DFT results

With DFT (LDA), we obtain for BiSbSeTe2 (space group P2/m) a mean atomic volume of 30.1 Å^3/atom. With DFT (r2SCAN), we obtain for Ca3BN3 (space group P4/mmm) a lattice parameter along the a axis of 3.548 Å, a lattice parameter c of 8.107 Å, a density of 2.817 g/cm³ and an average nearest-neighbor distance of 1.898 Å. Experimentally, it has a = 3.549, c = 8.214 Å (diffraction). With optB88-vdW, we obtain for AuCuInGaTe2Se2 (space group P1) a formation energy from the elements of -0.27 eV per atom. Calculations on ZnY2F8 (space group C2/m) with hybrid DFT (HSE06) yield a theoretical E_gap of 8.46 eV. Calculations on CdV2Te4 (space group C2/m) (at the lattice parameters of MgV2Te4) with DFT-PBEsol (remark: without LO-TO splitting) yield a highest phonon wavenumber at q = 0 (without LO–TO splitting) of 250 1/cm. Calculations on HgZn3S2Te2 (space group P3m1) with Stillinger-Weber (force field) (remark: without LO-TO splitting) yield a highest phonon wavenumber at q = 0 (without LO–TO splitting) of 418 1/cm. Calculations on Ti3Si4C7 (space group R3m) with hybrid DFT (HSE06) yield a theoretical E_gap of 1.51 eV. With PET-OMAD-S (machine-learned potential), we obtain for ordered Hg0.5Cd0.5Se (space group P3m1) a formation energy from the elements of -0.38 eV per atom. With DFT (r2SCAN), we obtain for CuAg2C3N3Se2S (space group Cm) an average S nearest-neighbor distance of 1.660 Å and an average Se nearest-neighbor distance of 1.814 Å. With SevenNet-0 (machine-learned potential), we obtain for Zr2PdSi2 (space group Immm) an isotropic shear modulus μ (Hill approximation) of 57.02 GPa, an E_Hill of 152.6 GPa, a ν (Hill average) of 0.338, a longitudinal wave speed cL in a polycrystal of 5.903 km s⁻¹, a transverse acoustic velocity vT in polycrystalline form of 2.923 km s⁻¹ and a θD from the mean sound velocity of 378.6 K. With DFT (LDA), we obtain for PdCuAsO (space group P4/nmm) a D(E) averaged from about 0.2 eV below to about 0.2 eV above EF of 0.502 states/eV per atom. With HISS+SOC, we obtain for ZrSi2Ge3 (space group P3m1) a theoretical minimum direct band gap of 0.359 eV.